Calculated properties

PET-OMAD-S (machine-learned potential) predicts that LuPO4 (I41/amd) (on the lattice of LaPO4) (remark: without LO-TO splitting) has a top zone-centre optical mode of 917 cm-1.

DFT-PBE predicts that cubic KBr (Fm-3m, #225) (on the lattice of KCl) (remark: without LO-TO splitting) has a top zone-centre optical mode of 141 cm-1. In the lab, KBr (Fm-3m) shows a highest zone-centre phonon of 115 cm⁻¹ (film, far-infrared transmission).

PET-OMat-S (machine-learned potential) predicts that HfMoN2 (P-6m2) (remark: without LO-TO splitting) has a top zone-centre optical mode of 561 cm-1.

SevenNet-0 (machine-learned potential) gives rhombohedral Al₂O₃ (R3m, #160) (remark: without LO-TO splitting) a top zone-centre optical mode of 776 cm-1. In the lab, Al2O3 (corundum, R-3c) shows a highest zone-centre phonon of 751 cm⁻¹ (ceramic, Raman backscattering).

DFT-PBE predicts that rhombohedral ordered Cd₀.₅Zn₀.₅O (R3m, #160) (+0.5% biaxial strain in the (11-20) plane) (remark: without LO-TO splitting) has a top zone-centre optical mode of 509 cm-1.

PET-MAD-S 1.6 (machine-learned potential) predicts that trigonal Zn₃SeTe₂ (P3m1, #156) (remark: without LO-TO splitting) has a top zone-centre optical mode of 214 cm-1.

PBEsol+D3(BJ) predicts that t-Te (-1% biaxial strain in the (0001) plane) (remark: without LO-TO splitting) has a top zone-centre optical mode of 127 cm-1. Experiment gives unstrained Te (hexagonal (trigonal) tellurium, P3121) a highest zone-centre phonon of 141.1 cm⁻¹ (Raman).

DFT-PBE predicts that tetragonal Ba₂TiTaO₆ (P4/mmm, #123) (remark: without LO-TO splitting) has a top zone-centre optical mode of 579 cm-1.

PBE+D3(BJ) gives monoclinic SnPtS₂Se₂ (Pm, #6) (remark: without LO-TO splitting) a top zone-centre optical mode of 307 cm-1.

PET-MAD-S 1.6 (machine-learned potential) predicts that Ag3Bi2AsSe6 (P-3m1) (remark: without LO-TO splitting) has a top zone-centre optical mode of 188 cm-1.

DFT-PBE gives cubic ZnS (+3.6% shear strain between [001] and [110]) (remark: without LO-TO splitting) a top zone-centre optical mode of 266 cm-1. As measured, unstrained ZnS (F-43m) has a highest zone-centre phonon of 278 cm⁻¹ (at 16 K, by Raman scattering).

DFT (LDA) predicts that Be4Se3S (P-43m) (-2% biaxial strain in the (111) plane) (remark: doubtful; without LO-TO splitting) has a top zone-centre optical mode of 688 cm-1.

PET-OMAD-S (machine-learned potential) predicts that tetragonal NbAl₂ (I4/mmm, #139) (at 9 GPa) (remark: without LO-TO splitting) has a top zone-centre optical mode of 352 cm-1.

DFT (LDA) predicts that trigonal Si₂CGe (P3m1, #156) (-3.6% uniaxial strain along [0001]) (remark: without LO-TO splitting) has a top zone-centre optical mode of 772 cm-1.

DFT-PBEsol predicts that trigonal ordered In₀.₅Ga₀.₅Sb (P3m1, #156) (+1% biaxial strain in the (0001) plane) (remark: without LO-TO splitting) has a top zone-centre optical mode of 206 cm-1.

PET-OMat-S (machine-learned potential) gives monoclinic Cs₄Ti₂S₅ (Cm, #8) (remark: without LO-TO splitting) a top zone-centre optical mode of 456 cm-1.

PBE+D3(BJ) gives monoclinic CuInF₄ (C2/m, #12) (-2.4% biaxial strain in the (001) plane, other dimensions held) (remark: doubtful; without LO-TO splitting) a top zone-centre optical mode of 429 cm-1.

DFT (LDA) predicts that mackinawite (FeS) (P4/nmm) (remark: without LO-TO splitting) has a top zone-centre optical mode of 444 cm-1.

MEAM (force field) gives trigonal MnFe₂ (P-3m1, #164) (remark: without LO-TO splitting) a top zone-centre optical mode of 256 cm-1.

DFT-r2SCAN gives tetragonal Gd₂O₃ (P-4m2, #115) (remark: without LO-TO splitting) a top zone-centre optical mode of 566 cm-1. In the lab, Gd2O3 (Ia-3) shows a highest zone-centre phonon of 569 cm⁻¹ (powder, Raman).

MACE-MPA-0 (machine-learned potential) gives orthorhombic MgHfO₃ (Pnma, #62) (remark: without LO-TO splitting) a top zone-centre optical mode of 747 cm-1.

SevenNet-l3i5 (machine-learned potential) predicts that tetragonal TaNb₂AsO₁₀ (P4mm, #99) (remark: without LO-TO splitting) has a top zone-centre optical mode of 993 cm-1.

DFT (LDA) gives In2TeSe (R3m) (remark: without LO-TO splitting) a top zone-centre optical mode of 218 cm-1.

MACE-MPA-0 (machine-learned potential) gives rhombohedral Y₄AgHg₂Cd (R-3m, #166) (remark: without LO-TO splitting) a top zone-centre optical mode of 121 cm-1.